Calculated properties

GdB6 (Pm-3m) was studied in MACE-MPA-0 (machine-learned potential), where its cell volume per atom equals 10.0 Å^3/atom. When it is measured, the volume is 9.93 Å³/atom (diffraction).
Hg4BeSeTe4 (R3m, #160) was studied in revPBE+D3(BJ), where its cell volume per atom equals 31.2 Å^3/atom.
Within DFT-PBE, CsCl-type NbRu is found to have a cell volume per atom of 16.0 Å^3/atom. Measurements on NbRu (Pm-3m) find a volume of 16.14 Å³/atom (diffraction).
Within DFT-PBE, MgZn2O3 (P63mc) is found to have a cell volume per atom of 12.3 Å^3/atom.